First-principles data

- TiTaSi4 (C2, No. 5), Zr dopant on a Ti site (Zr_Ti), 1 in 5: r2SCAN density of states within about 0.4 eV of the Fermi energy 0.379 states/eV per atom
- (110) ZrSSe surface (Imma, No. 74), 5.3 Å film: HSE06@PBE valence band maximum below the vacuum level 6.29 eV
- (001) scheelite-type PbWO4 surface (I4_1/a, No. 88), 8.7 Å film: LDA valence band maximum below the vacuum level 6.96 eV
- SnSi2Ge3N8 (Pm, No. 6): r2SCAN (remark: doubtful: it includes the strain energy of another functional's geometry) formation enthalpy -0.37 eV per atom
- (010) CoWP surface (Pnma, No. 62), 7.5 Å film: MACE-MPA-0 (machine-learned potential) surface energy per unit area 2.28 J/m2
- zinc blende BSb, neutral missing Sb atom (v_Sb), 32-atom cell: HSE06+D3(BJ)-ATM calculated largest gap near E_F 0.253 eV, calculated energy gap between occupied and unoccupied states 0.000 eV, net magnetic moment of the simulation cell (spin only) 1 Bohr magnetons, largest atomic spin magnetic moment 0.116 Bohr magnetons
- w-BN (P6_3mc, No. 186), C dopant on a N site (C_N), 1 in 36: PBE substitution energy E_sub 4.14 eV
- LiPt2S3 (R-3m), Co substituting for Pt (4-fold site), 12.5% Co: PBEsol net magnetic moment of the simulation cell (spin only) 1 Bohr magnetons, largest atomic spin magnetic moment 0.917 Bohr magnetons
- rutile (TiO2), (100) surface plane, 9.2 Å film: PW91 valence band maximum below the vacuum level 7.75 eV; vs observed: TiO2 (P42/mnm): ionisation energy 7.57 eV (single crystal, (001) face, UPS work function plus XPS valence-band edge)
- TaPbSe2 (P-6m2), As substituting for Pb, 25% As: PBE density of states within about 0.4 eV of the Fermi energy 0.335 states/eV per atom
- BaSr2Ca3Hg4 (Pm): PBEsol V/N 33.2 Å³/atom
- Sc (Fm-3m, No. 225): r2SCAN bulk modulus B_0 52 GPa; vs observed: Sc (α, close-packed hexagonal, P63/mmc): bulk modulus 56.6 GPa (300 K)